[r²SCAN] ScRhAu2 (P4/mmm): phonon-induced electrical resistivity parallel to the basal plane at 300 K = 13.19 μΩ·cm, c-axis electron-phonon resistivity at 300 K = 28.05 μΩ·cm, electron-phonon mass enhancement parameter λ = 0.157, 300 K electron mean free path = 35.26 nm
[PBEsol] ThCr2Si2-type SrCo2Si2: phonon-induced electrical resistivity parallel to the basal plane at 300 K = 21.26 μΩ·cm, c-axis electron-phonon resistivity at 300 K = 13.54 μΩ·cm, electron-phonon mass enhancement parameter λ = 0.219, 300 K electron mean free path = 10.98 nm
[PBEsol] La2Cu2GeSi (P4mm), at the lattice parameters of La2Ru2GeSi: phonon-induced electrical resistivity parallel to the basal plane at 300 K = 45.48 μΩ·cm, c-axis electron-phonon resistivity at 300 K = 179.5 μΩ·cm, electron-phonon mass enhancement parameter λ = 0.281, 300 K electron mean free path = 6.176 nm
[PBEsol] Ti3SiN2 (P6_3/mmc), at the lattice parameters of Ti3GeN2: phonon-induced electrical resistivity parallel to the basal plane at 300 K = 43.35 μΩ·cm, c-axis electron-phonon resistivity at 300 K = 56.40 μΩ·cm, electron-phonon mass enhancement parameter λ = 0.474, 300 K electron mean free path = 3.840 nm
[r²SCAN] ZrCuAl2 (P4/mmm): phonon-induced electrical resistivity parallel to the basal plane at 300 K = 15.82 μΩ·cm, c-axis electron-phonon resistivity at 300 K = 11.36 μΩ·cm, electron-phonon mass enhancement parameter λ = 0.265, 300 K electron mean free path = 11.54 nm
[r²SCAN] ZrNiGe (P6_3mc) (remark: doubtful): phonon-induced electrical resistivity parallel to the basal plane at 300 K = 30.55 μΩ·cm, c-axis electron-phonon resistivity at 300 K = 97.64 μΩ·cm, electron-phonon mass enhancement parameter λ = 0.300, 300 K electron mean free path = 51.81 nm
[r²SCAN] YNi2B2C (I4/mmm): phonon-induced electrical resistivity parallel to the basal plane at 300 K = 32.53 μΩ·cm, c-axis electron-phonon resistivity at 300 K = 45.48 μΩ·cm, electron-phonon mass enhancement parameter λ = 0.798, 300 K electron mean free path = 3.417 nm [lab value: resistivity = 36 μΩ cm (single crystal, 300 K), resistivity = 50 μΩ cm (polycrystal, 300 K, four-probe)]
[r²SCAN] SrPtZnAl2 (I4mm): phonon-induced electrical resistivity parallel to the basal plane at 300 K = 16.53 μΩ·cm, c-axis electron-phonon resistivity at 300 K = 30.31 μΩ·cm, electron-phonon mass enhancement parameter λ = 0.549, 300 K electron mean free path = 6.532 nm